DFT results

titania (TiO2) (space group #227) was studied in DFT-HSE06, where its calculated E_g (direct) equals 4.94 eV. In experiments on TiO2 (anatase, I41/amd), the smallest direct gap is 3.5 eV. Within DFT-HSE06, keatite (silicon dioxide) is found to have a calculated E_g (direct) of 7.61 eV. Experimentally, SiO2 (P42/mnm) has an optical gap of 8.75 eV (single crystal, 290 K, optical absorption threshold). Within DFT-HSE06, AgGaO4Zn2 (space group #121) is found to have a calculated E_g (direct) of 1.94 eV and a calculated energy gap including spin-orbit interaction of 1.60 eV. Al2InN3 (space group #36) was studied in HSEsol, where its calculated E_g (direct) equals 3.61 eV, its calculated energy gap including spin-orbit interaction equals 3.61 eV, its mass per unit volume equals 5.02 g/cc and its decomposition energy ΔE_d (compound minus competing phases) equals 5 meV atom⁻¹. Ag2GeHgSSe3 (space group #8) was studied in HSE06+D3, where its calculated E_g (direct) equals 0.85 eV, its calculated energy gap including spin-orbit interaction equals 0.78 eV, its mass per unit volume equals 6.42 g/cc and its decomposition energy ΔE_d (compound minus competing phases) equals 24 meV atom⁻¹. Within DFT-HSE06, AsHgInSe (space group #160) is found to have a calculated E_g (direct) of 0.20 eV. Within DFT-HSE06, AgSSb (space group #62) is found to have a calculated E_g (direct) of 0.86 eV and a calculated energy gap including spin-orbit interaction of 0.70 eV. Within DFT-HSE06, BaO6PbTi2 (space group #25) is found to have a calculated E_g (direct) of 3.94 eV and a mass per unit volume of 6.66 g/cc.